1. rhombohedral SbCoNi₂O₆ (space group R3): PBE+U net spin moment 0.00 μB per atom
2. monoclinic Hg₄Cr₂As₃I₃ (space group Pm), -1.5% equibiaxial strain in (100): PBEsol net spin moment 0.66 μB per atom
3. Ni2SeTe, sheet, -1.2% uniaxial strain along a shortest lattice vector: PBEsol mean nearest-neighbour (NN) spacing 2.339 Å, vertical distance between the top and bottom atoms 3.446 Å, shortest Se–X distance (X in the first shell) 2.295 Å, longest Se bond length in the first coordination shell 2.329 Å, in-plane transverse strain 0.482 %
4. cubic Rb₄WS₄ (space group P-43m): PET-OMat-S (machine-learned potential) E_f -0.81 eV atom⁻¹
5. hexagonal Rb₃Mg₂FeF₉ (space group P6₃/mmc): PBE+U largest local magnetic moment (spin contribution) 3.790 Bohr magnetons
6. trigonal SiSSe (space group P3m1): PBE+D3(BJ) calculated lowest direct bandgap 1.446 eV
7. Nb4CN3 (space group C2/m), P-3m1 order: PBEsol (remark: doubtful: it includes the strain energy of another functional's geometry) configurational energy (Pmm2 ordering taken as zero) -1.952 meV per atom
8. HgAl2S4 (space group I-4): AM05 (remark: doubtful) hole effective mass (harmonic mean over directions) 1.611 m_0
9. trigonal Ga₂AlNAs₂ (space group P3m1), -0.75% equibiaxial strain in (0001): PBE volume 19.2 Å^3/atom
10. monoclinic TaVO₅ (space group P2₁/m): PBE shortest O–X distance (X in the first shell) 1.604 Å, longest O bond length in the first coordination shell 2.014 Å
11. Cu3ZnO4 (space group Imm2): MACE-MPA-0 (machine-learned potential) (remark: without LO-TO splitting) highest phonon wavenumber at q = 0 (without LO–TO splitting) 460 cm-1
12. orthorhombic NbSi₃C₂Ge₂ (space group Amm2), P = 5 GPa: PBEsol density of states within about 0.2 eV of the Fermi energy 0.319 states/eV per atom
13. rhombohedral magnesium metagermanate (space group R32), -2.4% equibiaxial strain in (0001): SevenNet-l3i5 (machine-learned potential) energy relative to the unstrained structure 14.17 meV per atom, average in-plane stress (tensile positive) -9.717 GPa
14. SrCaHg4Bi4 (space group P2/m): r2SCAN (remark: doubtful) density of states within about 0.2 eV of the Fermi energy 0.333 states/eV per atom
15. 1T-tantalum disulfide: LDA volume 17.9 Å^3/atom [measured: TaS2 (Fmm2): volume = 35.06 Å³/atom (diffraction)]
16. Ge9Si (space group I-4m2), +1.5% shear strain between [100] and [001]: GFN1-xTB (tight binding) energy relative to the unstrained structure 0.687 meV per atom, stress in shear 0.609 GPa
17. orthorhombic ordered Ba₀.₅Sr₀.₅ZrO₃ (space group Imm2): PBEsol E_f -3.41 eV atom⁻¹
18. trigonal ordered In₀.₂₅Ga₀.₇₅Se₀.₇₅S₀.₂₅ (space group P3m1), +1.6% equibiaxial strain in (0001): optB86b-vdW calculated band-gap energy 0.40 eV
19. trigonal Na₂BaMgP₂O₈ (space group P-3), -2.25% equibiaxial strain in (0001): PBE (remark: without LO-TO splitting) highest phonon wavenumber at q = 0 (without LO–TO splitting) 1079 cm-1
20. rock-salt AgF (space group Fm-3m): PBE+D3(BJ) (remark: doubtful) density of states within about 0.2 eV of the Fermi energy 0.179 states/eV per atom
21. B20 RhSn, -1% uniaxial strain parallel to [110]: LDA energy relative to the unstrained structure 0.957 meV per atom, uniaxial stress (tension positive) -1.806 GPa
22. rhombohedral graphite (C) (space group R-3m), started as C2/m: LDA compression modulus 164 GPa [measured: C (diamond, Fd-3m): bulk modulus = 442 GPa (ultrasonic measurement)]
23. orthorhombic RbPbI₂Br (space group Pmmm), P = 4 GPa: SCAN hole effective mass (harmonic mean over directions) 0.249 m_0
24. tetragonal ordered AlAs₀.₂₅Sb₀.₇₅ (space group I-42m), +1.2% equibiaxial strain in (001): PBEsol (remark: without LO-TO splitting) highest phonon wavenumber at q = 0 (without LO–TO splitting) 340 cm-1
25. CaTiO2Te (space group P3m1), +4.5% shear strain between [0001] and [1-100]: PBE calculated band-gap energy 0.00 eV
26. trigonal ordered Hg₀.₅Zn₀.₅Te (space group P3m1), at the lattice parameters of CdZnTe₂: LDA (remark: without LO-TO splitting) highest phonon wavenumber at q = 0 (without LO–TO splitting) 182 cm-1
27. monoclinic BaSnS₂ (space group P2₁/c), +1% equibiaxial strain in (010): LDA longest S bond length in the first coordination shell 2.610 Å, strain component in the direction normal to (010) -0.570 %
28. Pb2GeSiO8 (space group Cmm2): SevenNet-l3i5 (machine-learned potential) G_Hill 63.25 GPa, Hill-averaged Young's modulus 163.5 GPa, Hill-averaged Poisson ratio 0.293, longitudinal sound speed in the polycrystalline material 5.306 km/s, transverse acoustic velocity vT in polycrystalline form 2.873 km/s, Debye temperature from elastic constants 421.5 K
29. Sn2Si3C5 (space group R3m), +3% biaxial strain in the (10-10) plane: PBEsol calculated lowest direct bandgap 1.835 eV
30. orthorhombic potassium strontium vanadate (space group Pnma): PBE hole effective mass (harmonic mean over directions) 2.294 m_0
31. monoclinic HfZr₂GeO₈ (space group Cm): HSE06@PBE calculated band-gap energy 5.10 eV
32. sinoite (disilicon dinitride oxide), +2% uniaxial strain parallel to [100]: PBE hole effective mass (harmonic mean over directions) 2.027 m_0, energy relative to the unstrained structure 4.068 meV per atom, uniaxial stress (tension positive) 5.551 GPa